DFT results

Formula  Space group  System  lab value  Functional  Remark  Highest optical phonon frequency at Γ [cm⁻¹]
Ca2Co3Au  R-3m  +1% biaxial strain in the (10-10) plane  -  PBEsol  without LO-TO splitting  242
Hf2RuRh  P4/mmm  -  -  PET-OMat-S (machine-learned potential)  without LO-TO splitting  186
LiRuF6  No. 149  biaxially strained by -1.2% in the (0001) plane  -  PBEsol  without LO-TO splitting  644
Li2AlCoO4  No. 10  -  -  HSE06  without LO-TO splitting  684
Pb3SnTe4  No. 166  -  Sn0.25Pb0.75Te (alloy, Fm-3m): highest zone-centre phonon = 35.7 cm⁻¹ (film, 300 K, infrared reflectivity)  r2SCAN  without LO-TO splitting  126
Li2SnO3  No. 65  under uniaxial strain of +2.4% in the [100] direction, other dimensions fixed  -  r2SCAN  without LO-TO splitting  625
RbAg3Te2  No. 164  biaxially strained by +0.8% in the (0001) plane  -  r2SCAN  without LO-TO splitting  222
In2B2AsBi3  No. 5  -  -  r2SCAN  without LO-TO splitting  529
chalcopyrite CdSiAs2  -  biaxially strained by +2% in the (100) plane  -  PBEsol  without LO-TO splitting  370
KNaS  No. 62  -  -  PET-OMAD-S (machine-learned potential)  without LO-TO splitting  332
Cu2CdGeSeSTe2  No. 8  -  -  r2SCAN  without LO-TO splitting  312
BaPtInSn2  Imm2  +0.8% biaxial strain in the (001) plane  -  PBEsol  without LO-TO splitting  178
MgGaAlSe2Te2  No. 5  -  -  PET-MAD-S 1.6 (machine-learned potential)  without LO-TO splitting  346
Sn3Ge2Si7  No. 8  -  -  r2SCAN  without LO-TO splitting  468
TaRu2  No. 194  -  -  PET-OMat-S (machine-learned potential)  without LO-TO splitting  222
CaTiN2  No. 129  -  -  PBEsol  without LO-TO splitting  834
Cs2Au6Se3S  Cm  on the lattice of Fr2Au6Se3S  -  r2SCAN  without LO-TO splitting  322
Pt2CuAl6  No. 164  -  -  PET-OMAD-S (machine-learned potential)  without LO-TO splitting  295
AgAlS2  P3m1  +1% biaxial strain in the (10-10) plane  -  r2SCAN  without LO-TO splitting  440
Cd2Pb2P3Sb  C2  -  -  PBEsol  without LO-TO splitting  292
Pd2Sn3  No. 164  keeping the Pd2Ga3 lattice  -  r2SCAN  without LO-TO splitting  272
C15 NbCr2  -  +2.4% strain applied along the [110] axis  -  PET-OMat-S (machine-learned potential)  without LO-TO splitting  385
SrCu  No. 166  -1% strain applied along the [0001] axis  -  HSE06  without LO-TO splitting  160
Y2HfN3  No. 164  -  -  PBEsol  without LO-TO splitting  523
Pt4Pd6LiZn  No. 139  -  -  MACE-MPA-0 (machine-learned potential)  without LO-TO splitting  393
V2PtS4Se2  No. 12  -  -  rVV10  without LO-TO splitting  383
MoPt  Pmma  -2.4% biaxial strain in the (010) plane  -  SevenNet-l3i5 (machine-learned potential)  without LO-TO splitting  203
Mo2NbSi2  No. 127  -  -  SevenNet-l3i5 (machine-learned potential)  without LO-TO splitting  407
LaRu2GeP  No. 107  biaxially strained by +2% in the (001) plane  -  SevenNet-0 (machine-learned potential)  without LO-TO splitting  319
LaRuRhAs2  No. 119  -  -  PET-MAD-S 1.6 (machine-learned potential)  without LO-TO splitting  261
Ta2MoNi  No. 123  -  -  r2SCAN  without LO-TO splitting  249
SnGe4C  I-4m2  at 1 GPa  -  LDA  without LO-TO splitting  514